Computed values

Mn$_2$VSi in P4/mmm, +1.5% biaxial strain parallel to (001) | DFT-LDA | magnetic moment: 0.15 μB/atom
Si$_2$CN$_4$ in Aea2, ε_[010] = -0.5%, uniaxial | HSE06 hybrid DFT | lattice constant a: 5.505 Å | lattice constant b: 13.83 Å | lattice constant c: 4.864 Å | density: 2.228 g/cm³ | mean distance to the nearest neighbour: 1.486 Å | shortest distance from N to its first shell of neighbours: 1.197 Å [observed: Si2CN4 (Aea2): a = 5.44, b = 13.58, c = 4.81 Å (powder, diffraction, on the paper's own axes)]